Calculated properties

Calculations on In2Ga3N3Sb2 (No. 160) with GGA-PBEsol yield an enthalpy of formation of -0.09 eV/atom.
Calculations on HfRh3B (No. 221) (on the lattice of LaRh3B) with GGA-PBEsol yield a G_VRH of 77.02 GPa, an E_Hill of 196.5 GPa, an elastic stiffness coefficient c11 of 283.4 GPa, an elastic stiffness coefficient c12 of 77.32 GPa, an elastic stiffness coefficient c44 of 63.29 GPa and a Poisson's ratio (Voigt–Reuss–Hill average) of 0.276.
Calculations on WMnFeGa (F-43m) with N12 yield a density of states N(E) averaged over approximately EF ± 0.4 eV of 0.345 states/eV per atom.
Calculations on Ti3Ir2Cu (No. 164) with MACE-MPA-0 (machine-learned potential) yield an enthalpy of formation of -0.63 eV/atom.
Calculations on ZrNbGa (I4/mmm) (+3% uniaxial strain along [110], other dimensions held) with mBEEF yield a computed VBM–CBM gap of 0.00 eV.
Calculations on TaTiMoPd (No. 99) (+4.5% shear strain between [100] and [001]) with BEEF-vdW yield a density of states N(E) averaged over approximately EF ± 0.2 eV of 0.823 states/eV per atom, a Fermi-surface average of vF of 3.321 10⁵ m/s, an energy relative to the unstrained structure of 6.163 meV atom⁻¹ and a shearing stress (τ) of 2.665 GPa.
Calculations on Ba6Re2N6O (No. 148) with HSE yield a density of states N(E) averaged over approximately EF ± 0.4 eV of 0.375 states/eV per atom and a max. atomic spin moment ms of 0.096 μB.
Calculations on HfSnO4 (I-4m2) with DFT-LDA yield a computed direct band gap of 3.427 eV.
With GGA-PBEsol, we obtain for EuHCl (No. 129) a net spin moment of 2.33 μ_B/atom.
With r²SCAN, we obtain for AgRhSe2 (No. 166) (remark: doubtful: the gap is so narrow that the bands may be crossed or inverted) a computed VBM–CBM gap of 0.02 eV.
With M05-2X, we obtain for La3CuPbS7 (P63) a computed direct band gap of 4.228 eV.
Calculations on Zn5Ir6Al (No. 71) (+2% uniaxial strain along [100]) with r²SCAN yield a density of states N(E) averaged over approximately EF ± 0.4 eV of 0.659 states/eV per atom, an energy relative to the unstrained structure of 4.673 meV atom⁻¹ and a σ_uniaxial (tensile > 0) of 5.581 GPa.
With r2SCAN+rVV10, we obtain for ZrMoSe2Te2 (No. 164) (on the lattice of HfZrSe2Te2) an average nearest-neighbour interatomic distance of 2.723 Å and a mean Mo-site bond distance (CN = 6) of 2.716 Å.
Calculations on NiCu15 (No. 187) with HSE yield a density of states N(E) averaged over approximately EF ± 0.4 eV of 0.284 states/eV per atom.
Calculations on MoRh8 (I4/mmm) (-3% biaxial strain in the (001) plane) with r²SCAN yield a density of states N(E) averaged over approximately EF ± 0.2 eV of 0.961 states/eV per atom, an energy relative to the unstrained structure of 39.28 meV atom⁻¹ and an average in-plane stress (σxx + σyy)/2 (tensile > 0) of -15.51 GPa.
Calculations on NiCu8In5 (No. 38) with GGA-PBEsol yield an enthalpy of formation of 0.05 eV/atom.
Calculations on PtSeO4 (No. 63) (at 7.5 GPa) with r2SCAN+rVV10 yield a computed direct band gap of 0.995 eV.
Calculations on Ni5Ge (No. 65) with DFT-LDA yield a computed VBM–CBM gap of 0.00 eV.
Calculations on Cd4SeTeS2 (No. 38) with GGA-PBEsol yield a computed direct band gap of 0.283 eV.
Calculations on BeCdSe2 (No. 122) with GGA-PBEsol yield a bulk modulus B of 64 GPa.
With PET-OMat-S (machine-learned potential), we obtain for Ca3Zn2As4 (C2/m) a G_VRH of 28.22 GPa, an E_Hill of 71.44 GPa, a Poisson's ratio (Voigt–Reuss–Hill average) of 0.266, a polycrystalline longitudinal sound velocity of 4.443 km/s, a S-wave velocity of the polycrystalline material of 2.509 km/s and a θD^el of 293.6 K.
With GGA-PBEsol, we obtain for Cs2TlAlCl6 (No. 225) a computed VBM–CBM gap of 3.57 eV.
Calculations on ordered In0.5Al0.5Sb (No. 156) with GW (G0W0 from PBE) yield a computed VBM–CBM gap of 0.86 eV.
Calculations on L12 Ni3Sn (Pm-3m) (+0.5% biaxial strain in the (001) plane) with r²SCAN yield a calculated density of 9.687 g/cc, an average nearest-neighbour interatomic distance of 2.610 Å, a shortest Ni–neighbor distance in the first coordination shell of 2.610 Å, a largest Ni–ligand distance in the first coordination shell of 2.623 Å and a strain component in the direction normal to (001) of -0.542 %.
With MACE-MPA-0 (machine-learned potential), we obtain for LaOH (No. 216) a volume of 14.9 Å³ per atom.
Calculations on HfPt2SSe5 (No. 156) with DFT-LDA yield a density of states N(E) averaged over approximately EF ± 0.2 eV of 0.130 states/eV per atom.
With PET-OMat-S (machine-learned potential), we obtain for Na3TaSeTe3 (No. 160) a G_VRH of 4.41 GPa, an E_Hill of 12.14 GPa, an elastic stiffness coefficient c11 of 21.62 GPa, an elastic stiffness coefficient c12 of 14.13 GPa, an elastic stiffness coefficient c13 of 11.61 GPa and an elastic stiffness coefficient c33 of 29.32 GPa.
With r²SCAN, we obtain for CaMgAu2Si2 (No. 164) a volume of 19.1 Å³ per atom.
Calculations on Ti3Nb3Ir2 (No. 25) with HSE yield a θD^el of 359.9 K.
Calculations on C17H22B10 (No. 2) (at 2 GPa) with r2SCAN+D4 yield a volume of 8.1 Å³ per atom. When C17H22B10 (P-1) at ambient pressure is measured, the volume is 9.63 Å³/atom (293 K, diffraction).
Calculations on MnRu5Ga4 (No. 123) with r²SCAN yield a bulk modulus B of 221 GPa.
Calculations on RaSrBiSbO6 (F-43m) with GGA-PBEsol (remark: without LO-TO splitting) yield a top zone-centre optical mode of 701 cm^-1.